Calculated properties

DFT (PBEsol) run on V7Rh in I4/mmm, Mo substituting for V (next to 1 Rh and 13 V), 1 in 28 finished: DOS near E_F (about ±0.4 eV) = 0.932 states/eV per atom
PET-OMat-S (machine-learned potential) run on Ni2B in I4/mcm finished: cell volume per atom = 8.7 Å^3/atom [expt.: volume = 8.82 Å³/atom (diffraction)]
DFT (r2SCAN) run on Sr4Sn2SbP3 in Cm finished: cell volume per atom = 29.5 Å^3/atom
hybrid DFT (HSE06) run on Ag2CuInS4(1 0 0) in I-4, 11.2 Å thick film finished: theoretical band-gap energy = 0.00 eV